PET-OMat-S (machine-learned potential) run on SrCdGeSe4 (Ama2) finished: lowest zone-center optical phonon frequency (negative if imaginary) = 31.89 cm^-1
TASK run on CsPo (Pbam, No. 55), biaxially strained by +2% in the (001) plane finished: direction-averaged hole mass mh (harmonic mean) = 0.780 m_e
HSE06 run on CMn2 (P-3m1) finished: polycrystalline transverse sound velocity = 3.677 km s⁻¹, elastic Debye temperature θD = 543.7 K
r2SCAN+D3(BJ) run on C18H10F6 (P-1), at 4 GPa finished: V/N = 8.4 Å3/atom; vs experiment: C18H10F6 (P-1) at ambient pressure: volume 10.45 Å³/atom (183 K, diffraction)
r2SCAN-L run on Ca2Ga6SiGe (Amm2, No. 38) finished: density of states within about 0.2 eV of the Fermi energy = 0.233 states/eV per atom
rVV10 run on C9H8ClNO3 (P-1, No. 2) finished: V/N = 10.4 Å3/atom; vs experiment: volume 10.76 Å³/atom (120 K, diffraction)
GW (G0W0 from HSE06) run on Pt2Ge2TeSe (P21) finished: calculated energy gap = 0.89 eV
PBEsol run on FeCo3N (Pm-3m), +2.4% uniaxial strain along [110], other dimensions held finished: density of states within about 0.2 eV of the Fermi energy = 0.814 states/eV per atom, electron spin polarization in an energy window around EF = -69.47 %, maximum atom-resolved spin moment = 3.052 μB, MAE per atom (> 0 for easy axis) = 0.007 meV/atom, magnetocrystalline anisotropy energy density (positive for an easy axis) = 0.116 MJ/m³, orbital magnetic moment of the most magnetic element = 0.080 μB